Calculated properties

Crystal, Symmetry, System, Functional, Remark, Result, experiment
SiGe3O8, C2, -, DFT-PBEsol, -, volume 14.7 Å³/atom, -
LiH₂OCl, "Cmcm, orthorhombic", on the lattice of LiH2OBr, DFT-PBEsol, -, mean electron mass 0.47 m_e, -
InAu₄Ge, "R3, rhombohedral", -, PET-OMAD-S (machine-learned potential), without LO-TO splitting, top optical phonon 158 cm-1, -
BN, P-6m2, +2.25% shear strain between [1-100] and [0001], DFT-PBE, -, calculated band gap 4.31 eV, unstrained BN (P-6m2): optical gap 6.04 eV (deep-UV cryogenic micro-photoluminescence of the exciton)
Fe2IrPd, P4/mmm, -1.6% biaxial strain in the (001) plane, PET-OMat-S (machine-learned potential), -, "energy relative to the unstrained cell 4.463 meV/atom; mean in-plane stress, positive in tension -3.487 GPa", -
BNbO₄, "I4₁/amd, tetragonal", -, DFT-PBEsol, -, energy of formation -2.72 eV/atom, -
epsilon-gallium selenide, -, -, DFT-HSE06, -, calculated smallest direct gap 1.680 eV, "smallest direct gap 2.13 eV (10 K, quoted from Cingolani 1988)"
zinc metasilicate, "C2/m, monoclinic", -, DFT-PBEsol, -, shortest distance from Zn to its first shell of neighbours 1.898 Å; longest distance from Zn to its first shell of neighbours 2.001 Å, -
Ge5SSe2Te2, Cm, -, DFT-HSE06, -, calculated smallest direct gap 0.540 eV, -
VAgGe₂O₆, "C2/c, monoclinic", -, PBE+U, -, lattice constant a 10.27 Å; lattice constant b 9.071 Å; lattice constant c 5.638 Å; β of the conventional cell 106.9 °, -
ZnMg₅O₆, "C2/m, monoclinic", -1% biaxial strain in the (001) plane, DFT-PBE, -, volume 9.5 Å³/atom, -
RuZrPBr, "Pmm2, orthorhombic", -, PET-OMAD-S (machine-learned potential), without LO-TO splitting, top optical phonon 302 cm-1, -
Al₂PAs, "R3m, rhombohedral", -, DFT (LDA), -, density 3.139 g/cm³; mean distance to the nearest neighbour 2.375 Å; lattice constant a 3.910 Å; lattice constant c 19.16 Å; shortest distance from Al to another atom 2.355 Å, -
Mn₃Ca₂Ba₂HgO₈, "P4/mmm, tetragonal", -, DFT-PBEsol, -, volume 14.9 Å³/atom, -
ScFeCl6, -, "sheet, +1% biaxial strain in its plane", rSCAN, -, electron affinity 6.40 eV, -
Al₆GaBP₈, "P4̄2m, tetragonal", -, DFT-PBE, -, energy of formation -0.50 eV/atom, -